First-principles data

MgZn3F8 [Immm] by HSEsol => theoretical widest gap near the Fermi level 6.548 eV, theoretical gap between filled and empty levels 6.548 eV
ordered Ba3Si0.5Ge0.5O5 [I-42m] by HSE06@PBE => theoretical widest gap near the Fermi level 4.707 eV, theoretical gap between filled and empty levels 4.707 eV
Sc3InGa2N6 [Cm] by hybrid DFT (HSE06) => theoretical widest gap near the Fermi level 2.458 eV, theoretical gap between filled and empty levels 2.458 eV
Al3As2Sb [P3m1] by hybrid DFT (HSE06) => theoretical widest gap near the Fermi level 1.458 eV, theoretical gap between filled and empty levels 1.458 eV
bismuth(III) selenide, antimony atom occupying a selenium lattice site (3-fold site) in a sheet, Sb doping level: 4.76% by WC => theoretical widest gap near the Fermi level 0.776 eV, theoretical gap between filled and empty levels 0.000 eV
BiInC3N6 [R3c], tin atom occupying a bismuth lattice site, 1 out of 4 by HSE03 => theoretical widest gap near the Fermi level 1.610 eV, theoretical gap between filled and empty levels 0.590 eV, net spin moment of the cell 1 μB, largest spin moment on one atom 0.185 μB
delafossite CuInO2 [R-3m], neutral In-on-Cu antisite, 28-atom cell by PBE0+D3(BJ)-ATM => theoretical widest gap near the Fermi level 1.525 eV, theoretical gap between filled and empty levels 1.525 eV
ordered In0.5Ga0.5P [P3m1], neutral gallium on the indium site, 36-atom simulation cell by HSEsol => theoretical widest gap near the Fermi level 1.404 eV, theoretical gap between filled and empty levels 1.404 eV [measured: undoped In0.5Ga0.5P (alloy, F-43m): band gap 1.98 eV]
ordered Hg0.5Zn0.5S0.25Te0.75 [Pm] by hybrid DFT (HSE06) => theoretical widest gap near the Fermi level 0.249 eV, theoretical gap between filled and empty levels 0.249 eV
Li2TaNbO6 [R3], neutral Ta vacancy, 40-atom cell by DFT (PBE) => theoretical widest gap near the Fermi level 1.896 eV, theoretical gap between filled and empty levels 0.000 eV
K3Na3B2S6 [P-1] by DFT (PBEsol) => theoretical widest gap near the Fermi level 2.516 eV, theoretical gap between filled and empty levels 2.516 eV
GaAlO3 [P1], neutral Ga vacancy (4-fold site), 30-atom cell by HSE06@PBE => theoretical widest gap near the Fermi level 2.764 eV, theoretical gap between filled and empty levels 0.215 eV, net spin moment of the cell 3 μB, largest spin moment on one atom 0.443 μB [measured: GaAlO3 (alloy, R-3c): band gap 6.45 eV (film, XPS energy-loss onset)]
ordered WSe1.25Te0.75 [P3m1] by DFT-LDA => theoretical widest gap near the Fermi level 0.589 eV, theoretical gap between filled and empty levels 0.589 eV
WZ gallium(III) arsenide, germanium atom occupying a gallium lattice site, 1 out of 24 by DFT (r2SCAN) => theoretical widest gap near the Fermi level 0.877 eV, theoretical gap between filled and empty levels 0.000 eV [measured: undoped GaAs (phase not stated): band gap 1.43 eV (near room temperature)]
ordered Zr0.5Ti0.5S2 [Pmmn] by DFT (r2SCAN) (remark: doubtful: it relaxed to a cell whose proportions differ from the given one's by over 8%) => theoretical widest gap near the Fermi level 0.814 eV, theoretical gap between filled and empty levels 0.814 eV
lithium antimonide [P63/mmc] by DFT-LDA => theoretical widest gap near the Fermi level 0.342 eV, theoretical gap between filled and empty levels 0.342 eV [measured: band gap 1.0 eV (hexagonal, n-type)]
β-cristobalite SiO2 [I-42d], Al substituting for Si, under +1% of biaxial strain in the (001) plane, 1 in 8 by hybrid DFT (HSE06) => theoretical widest gap near the Fermi level 6.707 eV, theoretical gap between filled and empty levels 0.000 eV, net spin moment of the cell 1 μB, largest spin moment on one atom 0.168 μB [measured: undoped SiO2 (quartz, P3121): band gap 9.0 eV (approximate)]
ordered Mg0.2Zn0.8O [I-4m2], aluminum atom occupying a zinc lattice site (site 2 of 2), Al doping level: 25% by DFT-LDA => theoretical widest gap near the Fermi level 0.540 eV, theoretical gap between filled and empty levels 0.000 eV [measured: Mg0.2Zn0.8O (wurtzite, P63mc): band gap 3.58 eV (film, 300 K, UV-Vis transmittance and reflectance)]
15R-SiC [R3m], neutral C vacancy (site 5 of 5), 70-atom cell by HSE03 => theoretical widest gap near the Fermi level 1.737 eV, theoretical gap between filled and empty levels 0.000 eV, net spin moment of the cell 2 μB, largest spin moment on one atom 0.105 μB [measured: undoped SiC (15R, R3m): band gap 2.99 eV (4.2 K)]
ordered SrZr0.5Ti0.5O3 [I4/m] by DFT (PBE) => theoretical widest gap near the Fermi level 2.736 eV, theoretical gap between filled and empty levels 2.736 eV
FePI [Pmn21] by HSEsol => theoretical widest gap near the Fermi level 1.325 eV, theoretical gap between filled and empty levels 1.325 eV
GaIn2P3 [Imm2], magnesium atom occupying an indium lattice site, 1 out of 10 by DFT (PBE) => theoretical widest gap near the Fermi level 0.789 eV, theoretical gap between filled and empty levels 0.000 eV
2H-MoSSe [P63mc], Br substituting for S, 1 in 8 by PBE0 => theoretical widest gap near the Fermi level 0.511 eV, theoretical gap between filled and empty levels 0.000 eV, net spin moment of the cell 1 μB, largest spin moment on one atom 0.353 μB [measured: MoSSe (P3m1): optical gap 1.78 eV (film, 1 layer, 0 K, photoluminescence of the neutral exciton)]
GeSi5 [P-1], neutral Si vacancy (site 5 of 5), 24-atom cell by PBE+rVV10L (remark: doubtful: the cell, or its vacuum, may be too small for this result) => theoretical widest gap near the Fermi level 0.380 eV, theoretical gap between filled and empty levels 0.380 eV
Ge3Si3N8 [Cc] by HSE06+D3(BJ) => theoretical widest gap near the Fermi level 4.649 eV, theoretical gap between filled and empty levels 4.649 eV
t-zirconium dioxide, neutral native zirconium interstitial, 48-atom simulation cell by B3LYP => theoretical widest gap near the Fermi level 3.054 eV, theoretical gap between filled and empty levels 2.391 eV [measured: undoped ZrO2 (tetragonal, P42/nmc): band gap 5.78 eV (direct)]
zinc silicon nitride [P3m1], indium atom occupying a silicon lattice site, doped with 25% indium, biaxially strained by -0.75% in the ordered crystal's own (0001) plane by DFT (PBE) => theoretical widest gap near the Fermi level 0.989 eV, theoretical gap between filled and empty levels 0.000 eV
alpha-aluminium sulfide [P61], neutral aluminum vacancy (5-fold site), 30-atom simulation cell by DFT (r2SCAN) => theoretical widest gap near the Fermi level 1.442 eV, theoretical gap between filled and empty levels 0.614 eV [measured: undoped Al2S3 (α, P61): band gap 4.1 eV (300 K)]
GaSr2SbO6 [P4/mbm], neutral strontium vacancy, 40-atom simulation cell by DFT (r2SCAN) (remark: doubtful) => theoretical widest gap near the Fermi level 1.357 eV [measured: undoped GaSr2SbO6 (I4/m): band gap 3.52 eV (powder, 295 K, diffuse reflectance)]
Hf2S3Se [P3m1], P substituting for S (site 1 of 3), 1 in 12 by hybrid DFT (HSE06) => theoretical widest gap near the Fermi level 0.823 eV, theoretical gap between filled and empty levels 0.000 eV
ordered Hg0.25Cd0.75S0.75Se0.25 [P3m1], neutral sulfur on the mercury site, 32-atom simulation cell by DFT-LDA => theoretical widest gap near the Fermi level 0.320 eV, theoretical gap between filled and empty levels 0.320 eV
rhombohedral tungsten disulphide, vanadium atom occupying a tungsten lattice site, V doping level: 25% by LDA (VWN) => theoretical widest gap near the Fermi level 0.652 eV, theoretical gap between filled and empty levels 0.000 eV [measured: undoped WS2 (3R, R3m): optical gap 2.07 eV]